Simulation summary

Task: estimate the SevenNet-0 (machine-learned potential) result for Co2Zr2Hf3 [C2/m].
Answer: V/N 19 A^3/atom

Q: What does TPSS give for K2SeF2Cl4 [I4/mmm]?
A: The V/N is 26 A^3/atom.

Q: What does r²SCAN give for InCu6Pt [P-6m2]?
A: The V/N is 13 A^3/atom.

Q: What does PBEsol give for Co2Pt7 [P-31m]?
A: The V/N is 14 A^3/atom.

Q: What does r²SCAN give for PdV [P4/mmm]?
A: The V/N is 14 A^3/atom.

Task: estimate the PET-MAD-S 1.6 (machine-learned potential) result for AlGaNSb [P3m1].
Answer: V/N 19 A^3/atom

Task: estimate the PBEsol result for Co3Al2 [P4/mmm].
Answer: V/N 11 A^3/atom

Task: estimate the PBEsol result for TaPdF6 [Fm-3m].
Answer: V/N 19 A^3/atom

Q: What does r²SCAN give for Hg2Pb2STe3 [C2/m]?
A: The V/N is 31 A^3/atom.

Q: What does LDA give for B1 LiH?
A: The V/N is 7 A^3/atom.
As measured, LiH (Fm-3m) has a volume of 8.45 Å³/atom (diffraction).

Task: estimate the HSE06 result for Au2GaSn2 [Cmc21].
Answer: V/N 24 A^3/atom

Task: estimate the r²SCAN result for SnGa3Zn4Sr2 [P-4m2] (biaxially strained by -2.4% in the (110) plane).
Answer: V/N 21 A^3/atom

Task: estimate the MS0 result for CuPt2Zr [I4/mmm].
Answer: V/N 15 A^3/atom

Q: What does PBEsol give for Ba6Se4S [C2/m] (biaxially strained by -1% in the (100) plane)?
A: The V/N is 37 A^3/atom.

Task: estimate the PBEsol result for MgCaTeSO8 [P3m1].
Answer: V/N 14 A^3/atom

Q: What does r²SCAN+D3(BJ) give for C16H11N3 [P-1] (at 2 gigapascals)?
A: The V/N is 8 A^3/atom.
In experiments on C16H11N3 (P-1) at ambient pressure, the volume is 9.89 Å³/atom (293 K, diffraction).

Q: What does SCAN+rVV10 give for C14H16N2O6 [P-1]?
A: The V/N is 8 A^3/atom.
When C14H16N2O6 (P-1) is measured, the volume is 9.51 Å³/atom (298 K, diffraction).

Q: What does PBEsol give for Mg2CaSrAg2Si2N6 [C2]?
A: The V/N is 13 A^3/atom.

Q: What does PET-OMat-S (machine-learned potential) give for AlCd2AgSe4 [Cm] (under uniaxial strain of -3% in the [100] direction)?
A: The V/N is 27 A^3/atom.

Task: estimate the rVV10 result for TaCoS5 [Cmcm].
Answer: V/N 19 A^3/atom

Task: estimate the PET-OMAD-S (machine-learned potential) result for NbLuN2 [P63/mmc].
Answer: V/N 11 A^3/atom

Task: estimate the TM result for Mn2Rh3P [P-3m1].
Answer: V/N 13 A^3/atom

Q: What does PET-MAD-S 1.6+D3(BJ) (machine-learned potential) give for YHCl2 [P63/mmc]?
A: The V/N is 20 A^3/atom.

Q: What does SCAN+rVV10 give for Hf4ZrBN4 [I4/m]?
A: The V/N is 12 A^3/atom.

Q: What does HSE06+D3 give for BaAs2F8 [C2/m]?
A: The V/N is 16 A^3/atom.

Task: estimate the PET-OMAD-S+D3(BJ) (machine-learned potential) result for massicot (PbO).
Answer: V/N 18 A^3/atom
Experiment gives it a volume of 19.08 Å³/atom (diffraction).

Q: What does SevenNet-l3i5 (machine-learned potential) give for Ni8Ge [I4/mmm]?
A: The V/N is 11 A^3/atom.

Q: What does r²SCAN give for NiAs-type ScTe?
A: The V/N is 26 A^3/atom.

Q: What does PBEsol give for HgMg4O5 [I4/mmm]?
A: The V/N is 11 A^3/atom.

Q: What does r²SCAN give for Pt8VNb3 [Immm]?
A: The V/N is 16 A^3/atom.

Q: What does PBEsol give for ZnPt4Co [P4/mmm]?
A: The V/N is 14 A^3/atom.

Task: estimate the r²SCAN result for Cu2Ag2Ni3 [C2/m] (remark: doubtful).
Answer: V/N 13 A^3/atom